DFT results

| crystal | space group | case | measured | functional | mean atomic volume [Å³/atom] |
|---|---|---|---|---|---|
| triclinic C30H12O4 | P-1, no. 2 | P = 8 GPa | C30H12O4 (P-1) at ambient pressure: volume = 9.88 Å³/atom (298 K, diffraction) | PET-MAD-S 1.6+D3(BJ) (machine-learned potential) | 7.5 |
| WPd3Cu2 | P4/mmm | -2% biaxial strain in the (001) plane | - | GGA-PBEsol | 13.5 |
| trigonal AlAs4Ga5Sb2 | P3m1, no. 156 | biaxial ε∥ = +1.2%, (0001) plane | - | N12 | 24.9 |
| hcp Cu | - | - | Cu (Fm-3m): volume = 11.81 Å³/atom (diffraction) | BEEF-vdW | 12.3 |